Simulation summary

compound, symmetry, theory, remark, result, observed
Co4YGe2, "P42/mnm, #136", DFT (r2SCAN), -, largest atom-resolved magnetic moment 1.68 Bohr magnetons; saturation magnetisation μ_0M_s 0.72 T; absolute value of the spin polarization at EF 37 %; energy of the lowest non-ferromagnetic order relative to the ferromagnetic state 38 meV per magnetic atom, -
Mg2YbB6, "P6/mmm, #191", DFT (r2SCAN), -, largest atom-resolved magnetic moment 0.19 Bohr magnetons; saturation magnetisation μ_0M_s 0.03 T; absolute value of the spin polarization at EF 38 %; energy of the lowest non-ferromagnetic order relative to the ferromagnetic state 0.0 meV per magnetic atom, -
CrB2O4, I-4, r2SCAN+U, the magnetic order is undecided, largest atom-resolved magnetic moment 3.19 Bohr magnetons; saturation magnetisation μ_0M_s 0.77 T; energy of the lowest non-ferromagnetic order relative to the ferromagnetic state 0.0 meV per magnetic atom, -
NpPt2Si2, I4/mmm, DFT (r2SCAN), -, largest atom-resolved magnetic moment 3.74 Bohr magnetons; saturation magnetisation μ_0M_s 0.00 T; absolute value of the spin polarization at EF 0.0 %; energy of the lowest non-ferromagnetic order relative to the ferromagnetic state -54 meV per magnetic atom, -
Li2Cr3RuO8, P4332, r2SCAN+U, the magnetic order is undecided, largest atom-resolved magnetic moment 2.40 Bohr magnetons; saturation magnetisation μ_0M_s 0.49 T; energy of the lowest non-ferromagnetic order relative to the ferromagnetic state -62 meV per magnetic atom, -
ReZrBa2O6, "P-6m2, #187", DFT (r2SCAN), -, largest atom-resolved magnetic moment 1.05 Bohr magnetons; saturation magnetisation μ_0M_s 0.00 T; energy of the lowest non-ferromagnetic order relative to the ferromagnetic state -25 meV per magnetic atom, -
In2AuEu, "Cmcm, #63", DFT (PBE), -, largest atom-resolved magnetic moment 6.79 Bohr magnetons; saturation magnetisation μ_0M_s 0.81 T; absolute value of the spin polarization at EF 39 %; energy of the lowest non-ferromagnetic order relative to the ferromagnetic state 3 meV per magnetic atom, -
NpRh2Si2, I4/mmm, DFT (r2SCAN), -, largest atom-resolved magnetic moment 3.63 Bohr magnetons; saturation magnetisation μ_0M_s 0.00 T; absolute value of the spin polarization at EF 0.0 %; energy of the lowest non-ferromagnetic order relative to the ferromagnetic state -8 meV per magnetic atom, -
USbSe, P4/nmm, r2SCAN+rVV10, the magnetic order is undecided, largest atom-resolved magnetic moment 2.57 Bohr magnetons; saturation magnetisation μ_0M_s 0.42 T; absolute value of the spin polarization at EF 75 %; energy of the lowest non-ferromagnetic order relative to the ferromagnetic state 2 meV per magnetic atom, "ordered moment = 1.5 μB (ZrSiS type, for U), saturation moment per atom = 0.56 μB (5 K, spontaneous moment from easy-axis magnetisation)"
Na2NiN, P2/c, DFT (r2SCAN), -, largest atom-resolved magnetic moment 0.48 Bohr magnetons; saturation magnetisation μ_0M_s 0.00 T; energy of the lowest non-ferromagnetic order relative to the ferromagnetic state -3 meV per magnetic atom, -
ThCr2Si2-type TlCo2Se2, I4/mmm, DFT (r2SCAN), -, largest atom-resolved magnetic moment 2.17 Bohr magnetons; saturation magnetisation μ_0M_s 0.00 T; absolute value of the spin polarization at EF 0.0 %; energy of the lowest non-ferromagnetic order relative to the ferromagnetic state -9 meV per magnetic atom, "ordered moment = 0.46 μB (for Co, incommensurate helical structure, moments in ab-plane, neutron diffraction)"
Co3V3O8, R-3m, DFT (r2SCAN), -, largest atom-resolved magnetic moment 2.48 Bohr magnetons; saturation magnetisation μ_0M_s 0.16 T, -
Ac2CoVO6, C2/m, DFT (r2SCAN), -, largest atom-resolved magnetic moment 2.51 Bohr magnetons; saturation magnetisation μ_0M_s 0.00 T; energy of the lowest non-ferromagnetic order relative to the ferromagnetic state -35 meV per magnetic atom, -
V2Cu3O8, "P-1, #2", DFT (r2SCAN), -, largest atom-resolved magnetic moment 0.64 Bohr magnetons; saturation magnetisation μ_0M_s 0.00 T; energy of the lowest non-ferromagnetic order relative to the ferromagnetic state -22 meV per magnetic atom, -
Fe3AgO6, "P-31m, #162", r2SCAN+U, -, largest atom-resolved magnetic moment 3.91 Bohr magnetons; saturation magnetisation μ_0M_s 0.29 T; absolute value of the spin polarization at EF 100 %; energy of the lowest non-ferromagnetic order relative to the ferromagnetic state -28 meV per magnetic atom, -
AlPt5Cr2, "Cmmm, #65", DFT (PBE), -, largest atom-resolved magnetic moment 3.04 Bohr magnetons; saturation magnetisation μ_0M_s 0.69 T; absolute value of the spin polarization at EF 87 %; energy of the lowest non-ferromagnetic order relative to the ferromagnetic state 52 meV per magnetic atom, -
NiCo3Fe4, "R-3m, #166", DFT (r2SCAN), -, largest atom-resolved magnetic moment 3.10 Bohr magnetons; saturation magnetisation μ_0M_s 2.35 T; absolute value of the spin polarization at EF 74 %; energy of the lowest non-ferromagnetic order relative to the ferromagnetic state 79 meV per magnetic atom, -
CrFeO4F, "C2/c, #15", r2SCAN+U, -, largest atom-resolved magnetic moment 3.99 Bohr magnetons; saturation magnetisation μ_0M_s 0.00 T; energy of the lowest non-ferromagnetic order relative to the ferromagnetic state -79 meV per magnetic atom, -
ReCl4, "Cmce, #64", r2SCAN+rVV10, -, largest atom-resolved magnetic moment 1.55 Bohr magnetons; saturation magnetisation μ_0M_s 0.00 T; energy of the lowest non-ferromagnetic order relative to the ferromagnetic state -86 meV per magnetic atom, -
TcGdO4Br2, "I-4m2, #119", r2SCAN+rVV10, -, largest atom-resolved magnetic moment 6.90 Bohr magnetons; saturation magnetisation μ_0M_s 0.00 T; energy of the lowest non-ferromagnetic order relative to the ferromagnetic state -1 meV per magnetic atom, -
FeAgKTe2, "I-4m2, #119", DFT (r2SCAN), -, largest atom-resolved magnetic moment 3.35 Bohr magnetons; saturation magnetisation μ_0M_s 0.00 T, -
VRaHO2, "Cmcm, #63", r2SCAN+U+rVV10, -, largest atom-resolved magnetic moment 1.21 Bohr magnetons; saturation magnetisation μ_0M_s 0.00 T; energy of the lowest non-ferromagnetic order relative to the ferromagnetic state -114 meV per magnetic atom, -
Mn2ZnO3, "P3m1, #156", DFT (r2SCAN), -, largest atom-resolved magnetic moment 3.88 Bohr magnetons; saturation magnetisation μ_0M_s 0.00 T; energy of the lowest non-ferromagnetic order relative to the ferromagnetic state -222 meV per magnetic atom, -
Sn2Co6Mn3As, "I4/mmm, #139", DFT (r2SCAN), -, largest atom-resolved magnetic moment 3.45 Bohr magnetons; saturation magnetisation μ_0M_s 1.23 T; absolute value of the spin polarization at EF 72 %; energy of the lowest non-ferromagnetic order relative to the ferromagnetic state 118 meV per magnetic atom, -
CoBa3O5, "I4/mcm, #140", DFT (r2SCAN), -, largest atom-resolved magnetic moment 2.91 Bohr magnetons; saturation magnetisation μ_0M_s 0.00 T; energy of the lowest non-ferromagnetic order relative to the ferromagnetic state -2 meV per magnetic atom, -
LiO3, P42nm, DFT (r2SCAN), -, largest atom-resolved magnetic moment 0.29 Bohr magnetons; saturation magnetisation μ_0M_s 0.00 T; energy of the lowest non-ferromagnetic order relative to the ferromagnetic state -4 meV per magnetic atom, -
MnBrCl, "Pmn21, #31", r2SCAN+U+rVV10, -, largest atom-resolved magnetic moment 4.48 Bohr magnetons; saturation magnetisation μ_0M_s 0.00 T; energy of the lowest non-ferromagnetic order relative to the ferromagnetic state -29 meV per magnetic atom, -
CoF3, "C2, #5", DFT (r2SCAN), -, largest atom-resolved magnetic moment 3.03 Bohr magnetons; saturation magnetisation μ_0M_s 0.17 T; energy of the lowest non-ferromagnetic order relative to the ferromagnetic state -141 meV per magnetic atom, "CoF3 (R-3c): ordered moment = 4.4 μB (for Co, 4.2 K)"
Fe3O4, "P41, #76", r2SCAN+U, -, largest atom-resolved magnetic moment 3.92 Bohr magnetons; saturation magnetisation μ_0M_s 0.62 T; energy of the lowest non-ferromagnetic order relative to the ferromagnetic state -200.7 meV per magnetic atom, "Fe3O4 (Fd-3m): ordered moment = 3.6 μB (single crystal, for Fe, 298 K, B (octahedral) site, possibly 1.2% Ti, room temperature uncertain); Fe3O4 (magnetite, Fd-3m): saturation magnetisation = 0.603 T (298 K)"
K2CoVO5H, "Ama2, #40", r2SCAN+U, -, largest atom-resolved magnetic moment 2.46 Bohr magnetons; saturation magnetisation μ_0M_s 0.00 T; energy of the lowest non-ferromagnetic order relative to the ferromagnetic state -10 meV per magnetic atom, -
Fe2CdLaO6, "Pmc21, #26", r2SCAN+U, the magnetic order is undecided, largest atom-resolved magnetic moment 3.72 Bohr magnetons; saturation magnetisation μ_0M_s 0.00 T; absolute value of the spin polarization at EF 0.0 %; energy of the lowest non-ferromagnetic order relative to the ferromagnetic state -27 meV per magnetic atom, -
FeWO4, Pc, r2SCAN+U, the magnetic order is undecided, largest atom-resolved magnetic moment 3.46 Bohr magnetons; saturation magnetisation μ_0M_s 0.62 T; energy of the lowest non-ferromagnetic order relative to the ferromagnetic state 0.0 meV per magnetic atom, "FeWO4 (P2/c): ordered moment = 4.75 μB (for Fe, 30 K, neutron powder diffraction)"